Computed values

Q: What does GGA-PBEsol give for Mg2N2O7 (C2/m, no. 12)?
A: The D_calc is 3.094 g/cm^3, the ⟨d_NN⟩ is 1.479 Å, the a-axis length is 6.847 Å, the b-axis lattice constant is 7.523 Å, the length of lattice vector c is 4.031 Å and the conventional unit cell angle β is 102.8 deg.

Task: estimate the PET-OMAD-S (machine-learned potential) result for As3GaIn3P (Pmm2, no. 25) (-1% (001) biaxial strain).
Answer: strain energy 1.333 meV per atom and average in-plane stress (tensile positive) -0.810 GPa

Q: What does AM05 give for CdO (Fm-3m)?
A: The N(E) within ~0.2 eV of E_F is 0.050 states/eV per atom, the Hill-averaged shear modulus G_H is 46.41 GPa, the Hill Young's modulus E_H is 125.3 GPa, the elastic stiffness constant C11 is 202.7 GPa, the elastic stiffness constant C12 is 107.8 GPa and the elastic stiffness constant C44 is 45.75 GPa.

Task: estimate the EAM (force field) result for Co2Fe (P-6m2, no. 187).
Answer: cell volume per atom 11.2 Å^3/atom

Q: What does HSE06 hybrid DFT give for CuGaSTe (R3m)?
A: The computed E_g is 1.01 eV.

Q: What does DFT-LDA give for ilmenite-type GeMnO3?
A: The computed E_g is 1.08 eV.

Task: estimate the r2SCAN+D3(BJ) result for Al4SSeTe2 (P3m1, no. 156).
Answer: ΔH_f -0.61 eV per atom

Q: What does GGA-PBEsol give for Sr2ScNbO6 (P4/mmm)?
A: The cell volume per atom is 13.1 Å^3/atom.

Q: What does SevenNet-0 (machine-learned potential) give for AlO3Sc (R3c, no. 161)?
A: The ΔH_f is -3.28 eV per atom.

Q: What does GGA-PBE give for Mg2O3Zn (I4/mmm, no. 139) (+0.75% (001) biaxial strain)?
A: The computed smallest direct gap is 3.095 eV.

Q: What does HSE06 hybrid DFT give for CuNaSe (P4/nmm, no. 129) (uniaxial strain ε = -1% along [110])?
A: The computed E_g is 1.26 eV.

Q: What does PBE+D3 give for PbHgO2 (Pmma) (remark: doubtful: it includes the strain energy of another functional's geometry)?
A: The ΔH_f is -0.67 eV per atom.

Q: What does Tersoff (force field) give for wurtzite SiGe (P63mc) (-2.4% uniaxial strain along [11-20]) (remark: without LO-TO splitting)?
A: The highest-frequency Γ mode without LO–TO splitting is 462 1/cm.
As measured, Si0.5Ge0.5 (diamond-type random alloy, Fd-3m) has a highest zone-centre phonon of 490 cm⁻¹ (film, 300 K, Raman scattering).

Q: What does r2SCAN meta-GGA give for Al2C2Ti3V (P3m1, no. 156) (+2% (0001) biaxial strain)?
A: The strain energy is 10.26 meV per atom and the average in-plane stress (tensile positive) is 6.125 GPa.

Task: estimate the r2SCAN meta-GGA result for CdO6ReSr2 (Fm-3m, no. 225).
Answer: maximum spin magnetic moment on a single atom 0.789 Bohr magnetons

Q: What does PBE0@PBE give for GeRb2S3 (C2/m, no. 12) (-1% (100) biaxial strain)?
A: The computed smallest direct gap is 4.113 eV.

Q: What does r2SCAN meta-GGA give for ordered FeSn0.5Si0.5 (P-6m2, no. 187) (pressure: 3 GPa)?
A: The computed E_g is 0.00 eV.

Q: What does HSE06 hybrid DFT give for a freestanding sheet of BiI3?
A: The valence band maximum below the vacuum level is 7.22 eV.

Q: What does PET-OMAD-S (machine-learned potential) give for BaHf2O6Sr (P4/mmm, no. 123)?
A: The Hill-averaged shear modulus G_H is 99.20 GPa, the Hill Young's modulus E_H is 247.7 GPa, the elastic stiffness constant C11 is 338.0 GPa, the elastic stiffness constant C12 is 78.07 GPa, the elastic stiffness constant C13 is 76.76 GPa and the elastic stiffness constant C33 is 339.6 GPa.

Task: estimate the GGA-PBEsol result for Sr2RuO2S2 (I4/mmm) (+1.5% biaxial strain in the (110) plane, other dimensions held).
Answer: N(E) within ~0.2 eV of E_F 0.521 states/eV per atom, electron spin polarization in an energy window around E_F -38.25 %, maximum spin magnetic moment on a single atom 1.217 Bohr magnetons, strain energy 4.373 meV per atom and average in-plane stress (tensile positive) 2.833 GPa

Q: What does r2SCAN meta-GGA give for S2Se2TaW (P3m1, no. 156) (-2.4% (0001) biaxial strain)?
A: The N(E) within ~0.2 eV of E_F is 0.416 states/eV per atom.

Q: What does r2SCAN+D3(BJ) give for KNbO3 (P4mm, no. 99) (remark: without LO-TO splitting)?
A: The highest-frequency Γ mode without LO–TO splitting is 608 1/cm.
In the lab, KNbO3 (orthorhombic perovskite, Amm2) shows a highest zone-centre phonon of 600 cm⁻¹ (ceramic, 300 K, Raman).

Task: estimate the GGA-PBEsol result for rutile-type O2Zr (P4_2/mnm, no. 136) (-0.75% (001) biaxial strain).
Answer: perpendicular strain ε_⊥ along the (001) normal 0.504 %

Q: What does LAK give for a sheet of WMoS4?
A: The electron affinity is 4.05 eV.

Q: What does GGA-PBE give for C2HfO2Ta3 (P3m1, no. 156)?
A: The N(E) within ~0.2 eV of E_F is 0.389 states/eV per atom.

Task: estimate the r2SCAN meta-GGA result for Cr3Mo4N8Ti (P3m1, no. 156) (biaxially strained by -4.5% in the (0001) plane, cell otherwise fixed).
Answer: N(E) within ~0.4 eV of E_F 0.448 states/eV per atom, strain energy 107.6 meV per atom and average in-plane stress (tensile positive) -45.52 GPa

Q: What does r2SCAN meta-GGA give for a freestanding sheet of Sb2Se2SnTe2 (uniaxial Δa/a_0 = +1.6%, with a the shortest lattice vector)?
A: The ⟨d_NN⟩ is 2.925 Å, the height difference Δz between the highest and lowest atoms is 11.05 Å, the shortest Sb–X distance (X in the first shell) is 2.972 Å, the longest Sb–neighbour distance in the first coordination sphere is 3.028 Å and the in-plane transverse strain is -0.396 %.

Q: What does GGA-PBE give for ordered Zr0.25Ti0.75O2 (P2, no. 3) (uniaxial strain ε = +0.8% along [001])?
A: The computed smallest direct gap is 2.734 eV.

Task: estimate the GGA-PBEsol result for YInGa2O6 (R3).
Answer: D_calc 6.498 g/cm^3, ⟨d_NN⟩ 1.990 Å, a-axis length 5.330 Å, length of lattice vector c 13.69 Å and mean bond length between the Y site and its 6 nearest neighbours 2.283 Å

Task: estimate the CHGNet 0.3.0 (machine-learned potential) result for Si5GeN8 (Cc) (+1% biaxial strain in the (001) plane).
Answer: cell volume per atom 11.1 Å^3/atom

Task: estimate the GGA-PBEsol result for Al4FeHgSe8 (F-43m, no. 216).
Answer: magnetic moment 0.29 μB per atom

Q: What does PET-OMat-S (machine-learned potential) give for In (I4_1/amd, no. 141)?
A: The cell volume per atom is 28.6 Å^3/atom.
Experiment gives In (I4/mmm) a volume of 26.02 Å³/atom (diffraction).